Calculated properties

formula & symmetry & case & experimental value & method & remark & result \\
\hline
Sn4PtSe10 & #164 & - & - & rev-vdW-DF2 & - & a 3.854 Å; c 29.05 Å; D_calc 6.485 g/cc; average nearest-neighbor distance ⟨dNN⟩ 2.706 Å \\
tin(II) oxide & #31 & biaxially strained by +1.2% in the (010) plane & - & optB86b-vdW & without LO-TO splitting & maximum zone-center phonon frequency (no LO-TO splitting) 476 cm-1 \\
211 MAX phase Nb2AlC & - & under biaxial strain of +2% in the (11-20) plane, other dimensions fixed & - & PET-OMat-S (machine-learned potential) & - & strain energy per atom 13.57 meV atom⁻¹; mean in-plane stress σ∥ (positive = tensile) 7.030 GPa \\
aluminium trichloride & #12 & at 2 GPa & - & DFT (LDA) & - & me* 1.11 m_0 \\
ordered NaMnAs0.5Sb0.5 & #99 & under biaxial strain of -2.25% in the (001) plane, other dimensions fixed & - & DFT (LDA) & - & net magnetization 0.00 μB/atom \\
MoAsI & #62 & biaxially strained by +0.5% in the (001) plane & - & PBE+D3(BJ) & - & a 6.352 Å; unit-cell parameter b 3.431 Å; c 12.29 Å; D_calc 7.383 g/cc; average nearest-neighbor distance ⟨dNN⟩ 2.622 Å; distance from arsenic to the closest atom in its first coordination shell 2.583 Å \\
ordered W0.5Mo0.5Te2 & - & two-dimensional (2D) nanosheet, biaxially strained in plane by -0.8% & - & RPBE & - & directional harmonic mean hole mass ⟨1/mh*⟩⁻¹ 0.524 m_0 \\
ordered Ge0.25Si0.75O2 & #65 & biaxially strained by +1.5% in the (010) plane & - & HSE06@PBE & - & calculated bandgap 5.19 eV \\
L12 Pd3Sn & - & +0.5% uniaxial strain parallel to [111] & - & DFT-PBEsol & - & strain energy per atom 0.233 meV atom⁻¹; axial stress under uniaxial loading (tensile positive) 1.078 GPa \\
wurtzite zinc monoxide & - & +1% uniaxial strain parallel to [11-20] & unstrained ZnO (P63mc): volume 11.80 Å³/atom (diffraction) & Tersoff (force field) & - & volume per atom 11.8 Å³/atom \\
MoNb2CN2 & #187 & - & - & DFT-PBEsol & - & formation enthalpy -0.80 eV/atom \\
Pb3Ti2SnO9 & #8 & - & - & revPBE & doubtful: it includes the strain energy of another functional's geometry & formation enthalpy -1.85 eV/atom \\
TaNbSe5 & #38 & at 0.5 GPa & - & DFT-PBEsol & - & longest Se bond length in the first coordination shell 2.637 Å; ΔV/V -0.762 % \\
TiNbRu4 & F-43m & - & - & MACE-MPA-0 (machine-learned potential) & - & Hill shear modulus 46.27 GPa; VRH Young's modulus 130.1 GPa; elastic constant C11 268.2 GPa; elastic constant C12 211.2 GPa; elastic constant C44 63.96 GPa; Poisson's ratio (Hill) 0.406 \\
CuHfTiBi3 & #25 & - & - & DFT (LDA) & - & formation enthalpy -0.05 eV/atom \\
La2PdPtSi4 & #38 & - & - & DFT-PBEsol & - & D_calc 7.378 g/cc; average nearest-neighbor distance ⟨dNN⟩ 2.608 Å; a 6.534 Å; unit-cell parameter b 4.094 Å; c 11.64 Å; average distance from the Pt site to its 6 nearest neighbors 2.498 Å \\
ordered Sn0.5Ge0.5Se & #31 & - & - & rev-vdW-DF2 & - & directional harmonic mean hole mass ⟨1/mh*⟩⁻¹ 0.228 m_0 \\
ordered Ge0.25Si0.75 & #160 & biaxially strained by +3% in the (0001) plane & Ge0.25Si0.75 (diamond-type random alloy, Fd-3m): highest zone-centre phonon 502 cm⁻¹ (film, 300 K, Raman scattering) & Tersoff (force field) & without LO-TO splitting & maximum zone-center phonon frequency (no LO-TO splitting) 496 cm-1 \\
ditantalum pentoxide & #65 & -0.8% uniaxial strain parallel to [100] & - & GLLB-SC & - & directional harmonic mean hole mass ⟨1/mh*⟩⁻¹ 2.367 m_0 \\
Hf9Mo3CrCo & #194 & - & - & DFT-PBE & - & net magnetization 0.00 μB/atom \\
rock-salt strontium monosulfide & - & - & bulk modulus 58 GPa (powder) & DFT-PBEsol & - & bulk elastic modulus 53 GPa \\
GaInNAs & #160 & at 3 GPa & - & rVV10 & - & ΔV/V -5.063 % \\
SnO2 & P6222 & - & SnO2 (P42/mnm): volume 11.92 Å³/atom (diffraction) & rigid-ion Morse (force field) & - & volume per atom 24.0 Å³/atom \\
MoS2 & - & sheet, +2% uniaxial strain along a shortest lattice vector & - & DFT (LDA) & - & ionization potential 6.10 eV \\